Calculated properties

compound & symmetry & method & remark & volume [Å³/atom] & expt. \\
\hline
Sn2SiGeO8 & Immm & SevenNet-0 (machine-learned potential) & - & 10.7 & - \\
MoSeTe & P-3m1, #164 & PBE+D3(BJ) & - & 21.9 & - \\
InGaP2 & P3m1 & PET-OMat-S+D3(BJ) (machine-learned potential) & - & 22.9 & - \\
AuBeSb & P6$_{3}$mc, #186 & SevenNet-0 (machine-learned potential) & doubtful: it relaxed to a cell whose proportions differ from the given one's by over 8% & 20.8 & - \\
Ga$_{2}$S$_{3}$ & R-3, #148 & r2SCAN+rVV10 & - & 18.5 & Ga2S3 (Cc): volume = 21.34 Å³/atom (294 K, diffraction) \\
SnTeZr & P4/nmm, #129 & MACE-MPA-0 (machine-learned potential) & - & 24.4 & - \\
Ag2SnTe3 & Imm2 & SevenNet-0 (machine-learned potential) & - & 34.7 & - \\
AgIn$_{2}$KSe$_{2}$ & P-3m1, #164 & PBE & - & 27.4 & - \\
rutile O$_{2}$Ti & P4$_{2}$/mnm, #136 & SevenNet-l3i5+D3(BJ) (machine-learned potential) & - & 10.5 & volume = 10.40 Å³/atom (diffraction) \\
As$_{3}$Ga$_{5}$P$_{2}$ & R3m, #160 & PBEsol & - & 21.6 & - \\
Na2PbO2 & P212121 & MACE-MPA-0+D3(BJ) (machine-learned potential) & - & 16.4 & - \\
HfSc2N3 & Immm & PET-OMAD-S (machine-learned potential) & - & 11.2 & - \\
Ag$_{2}$I$_{4}$InTl & I422, #97 & PET-OMAD-S (machine-learned potential) & - & 31.6 & - \\
CaCd3F8 & Pm-3m & LDA & - & 12.3 & - \\
β-InSe & - & MACE-MPA-0+D3(BJ) (machine-learned potential) & - & 30.4 & - \\
1T-Se$_{2}$Ti & - & optB88-vdW & - & 22.6 & volume = 21.60 Å³/atom (diffraction) \\
O$_{8}$Sn$_{3}$Ti & R-3, #148 & PBE & - & 11.3 & - \\
LuS & P63/mmc & MACE-MPA-0 (machine-learned potential) & - & 20.5 & LuS (Fm-3m): volume = 19.21 Å³/atom (diffraction) \\
B$_{4}$NP$_{3}$ & P-43m, #215 & r2SCAN & - & 10.1 & - \\
SnPbSe2 & P4/mmm & PET-OMAD-S (machine-learned potential) & - & 27.4 & - \\
Ag$_{2}$LaNaZn$_{2}$ & Cm, #8 & PET-OMAD-S (machine-learned potential) & - & 21.4 & - \\
PtSSe$_{3}$Sn & C2/m, #12 & rev-vdW-DF2 & - & 22.8 & - \\
BIn$_{3}$NP$_{3}$ & Amm2, #38 & r2SCAN & - & 19.2 & - \\
Al$_{2}$O$_{3}$ & R3m, #160 & rigid-ion Morse (force field) & - & 8.8 & Al2O3 (R-3c): volume = 8.47 Å³/atom (diffraction) \\
Ge$_{2}$PdPt & Pmn2$_{1}$, #31 & PET-MAD-S 1.6 (machine-learned potential) & - & 16.3 & - \\
B2 CuPd & Pm-3m, #221 & PET-MAD-S 1.6 (machine-learned potential) & - & 13.2 & volume = 13.34 Å³/atom (diffraction) \\
AsGa$_{5}$P$_{4}$ & Cm, #8 & PBE & - & 21.4 & - \\
NaPSr & P-62m, #189 & MACE-MPA-0 (machine-learned potential) & - & 25.6 & - \\
1T-HfS$_{2}$ & - & PET-OMAD-S+D3(BJ) (machine-learned potential) & - & 20.3 & - \\
HfNbSe$_{2}$Te$_{2}$ & P2/m, #10 & rev-vdW-DF2 & - & 25.6 & - \\
C$_{2}$Si$_{2}$Sn & Cm, #8 & LDA & - & 14.0 & - \\
GeN$_{8}$Si$_{2}$Sn$_{3}$ & Pm, #6 & PBE & - & 14.3 & - \\